DFT results

| compound | symmetry | system | theory | remark | result | lab value |
|---|---|---|---|---|---|---|
| Cd₂SSe | R-3m | strained +1.5% in shear between [1-100] and [11-20] | DFT-r2SCAN | - | strain energy per atom 0.591 meV/atom; shearing stress (τ) 0.534 GPa | - |
| Na₂Sb₂TeSe₃ | P1 | - | DFT-r2SCAN | - | calculated electronic band gap 0.97 eV | - |
| YAuO₂ | P6₃/mmc | -0.5% isotropic strain within the (0001) plane | DFT-PBEsol | without LO-TO splitting | maximum zone-center phonon frequency (no LO-TO splitting) 685 cm^-1 | - |
| CoAg₃ | Pm-3m | - | EAM (force field) | - | frequency of the lowest Γ-point optical mode (negative values denote imaginary frequencies) 120.0 cm^-1 | - |
| Cs₂InBr₅ | P4/mmm | using the Cs₂InCl₅ cell parameters | DFT (LDA) | - | calculated minimum direct band gap 1.419 eV | - |
| bismuth orthotantalate (BiTaO₄) | I4₁/amd | - | LAK | - | ΔE_f -2.39 eV atom⁻¹ | - |
| C6H11AuCl2S3 | P212121 | -1% uniaxial strain along [001] | r²SCAN+D3(BJ) | - | hole effective mass (harmonic mean over directions) 4.780 m0; strain energy per atom 0.027 meV/atom; uniaxial stress σ (positive in tension) -0.159 GPa | - |
| W₃Pt | Pm-3n | - | PET-OMAD-S (machine-learned potential) | - | atomic volume 15.5 A^3/atom | - |
| dititanium trisulfide (Ti₂S₃) | R-3 | +3% uniaxial deformation along [11-20] | PET-OMAD-S (machine-learned potential) | - | atomic volume 17.2 A^3/atom | - |
| C₆H₆N₂O₄S | Cc | strained +1.5% in shear between [001] and [010] | HSE06+D3 | - | calculated electronic band gap 3.92 eV | - |
| InGa4NAs4 | R3m | - | DFT-r2SCAN | - | ΔE_f -0.34 eV atom⁻¹ | - |
| Ag₅Cu₃ | P2/m | under biaxial strain of +1.6% in the (001) plane, other dimensions fixed | DFT-r2SCAN | - | ⟨d_NN⟩ 2.636 Å; smallest first-neighbour distance of copper 2.500 Å; longest Cu bond length in the first coordination shell 3.135 Å | - |
| C2N2O | Cmce | - | r²SCAN+D3(BJ) | - | lowest photon energy hν with α ≥ 10 μm⁻¹ 6.758 eV; power reflection coefficient at 589 nm 5.388 %; refractive index n (λ = 589 nm) 1.605; Im(ñ) at 589 nm 0.000; refractive index n (λ = 193 nm) 2.099; Im(ñ) at 193 nm 0.079 | - |
| Ga₃Al₂P₄As | R3m | +1% isotropic strain within the (0001) plane | MS1 | - | calculated minimum direct band gap 1.736 eV | - |
| Pb₄Sn₄SeTe₇ | R3m | at 6 gigapascals | DFT-HSE06 | - | calculated electronic band gap 0.26 eV | - |
| CuAgC₄N₆ | Amm2 | -1% isotropic strain within the (001) plane | DFT-PBEsol | - | atomic volume 14.0 A^3/atom | - |
| Ti2FeRuCo2Al2 | P-4m2 | - | SevenNet-l3i5 (machine-learned potential) | - | elastic stiffness coefficient c44 73.28 GPa; Poisson's ratio (Hill) 0.359; polycrystalline longitudinal sound velocity 6.588 km/s; polycrystalline transverse sound velocity 3.087 km/s; Debye temperature derived from elastic moduli 441.5 K | - |
| Pd₂PSb₂Cl | P2₁ | - | PET-OMat-S (machine-learned potential) | - | atomic volume 21.1 A^3/atom | - |
| cadmium metasilicate (CdSiO₃) | R-3c | using the ZnSiO₃ cell parameters | DFT-HSE06 | - | calculated electronic band gap 4.90 eV | unstrained CdSiO3 (P21/c): band gap 5.1 eV (powder, 10 K, synchrotron UV-VUV luminescence excitation edge) |
| Ag₄PbGeS₆ | Cm | at 8 gigapascals | DFT-PBEsol | - | atomic volume 18.4 A^3/atom | - |
| Ba₂MnTeO₆ | P4/mmm | ordered, space group P4/mmm, 67% unlike pairs | DFT-PBEsol | - | density of states N(E) averaged over approximately E_F ± 0.4 eV 0.098 states/eV per atom; spin polarization near the Fermi level 40.38 %; maximum local spin moment 2.978 μB; E − E(Fm-3m ordering) 8.206 meV/atom | Ba2MnTeO6 (Fm-3m): ordered moment 4.34 μB (for Mn, 2.1 K, neutron powder diffraction) |
| Ru5NiAl6 | Cmmm | - | DFT-PBEsol | - | density of states N(E) averaged over approximately E_F ± 0.4 eV 0.613 states/eV per atom | - |
| PuB₂C | R-3m | under biaxial strain of +4.5% in the (10-10) plane, other dimensions fixed | DFT-PBEsol | - | calculated electronic band gap 0.00 eV | unstrained PuB2C (R-3m): band gap 0 eV (a metal, no gap) |
| PdS₂O₅ | C2/c | -1.2% isotropic strain within the (010) plane | rev-vdW-DF2 | - | atomic volume 14.4 A^3/atom | - |
| TaPd₉Ga₂ | I4/mmm | ordered, space group I4/mmm, 67% unlike pairs | DFT-HSE06 | doubtful: it includes the strain energy of another functional's geometry | ΔE_f -0.65 eV atom⁻¹ | - |
| Sr2MnTaO6 | Fm-3m | - | r²SCAN+SOC | - | density of states N(E) averaged over approximately E_F ± 0.2 eV 0.164 states/eV per atom; maximum local spin moment 3.716 μB; largest orbital moment magnitude on any atom 0.014 μB | - |
| Ni₁₂AlBi₃ | P4/mmm | - | vdW-DF-C09 | - | density of states N(E) averaged over approximately E_F ± 0.4 eV 0.782 states/eV per atom | - |
| CsCuIrCl₆ | P312 | - | DFT-HSE06 | - | total magnetic moment per atom 0.11 μB/atom | - |
| YTiNi | Pnma | using the ScTiNi cell parameters | SevenNet-l3i5 (machine-learned potential) | doubtful: it relaxed to a cell whose proportions differ from the given one's by over 8% | B_0 131 GPa | - |
| RuCo2NiAl2 | P3m1 | at 7.5 GPa | r²SCAN+SOC | - | density of states N(E) averaged over approximately E_F ± 0.2 eV 0.552 states/eV per atom; maximum local spin moment 1.134 μB; largest orbital moment magnitude on any atom 0.056 μB | - |
| SnGe₅Se₅Te | P2/m | at 1 gigapascals | DFT-r2SCAN | - | a-axis length 7.001 Å; b lattice parameter 4.046 Å; c lattice constant 9.897 Å; density ρ 5.949 g/cm3; ⟨d_NN⟩ 2.809 Å; smallest first-neighbour distance of tellurium 2.890 Å | - |
| CoNiRu₆ | Cmmm | - | DFT-r2SCAN | - | total magnetic moment per atom 1.05 μB/atom | - |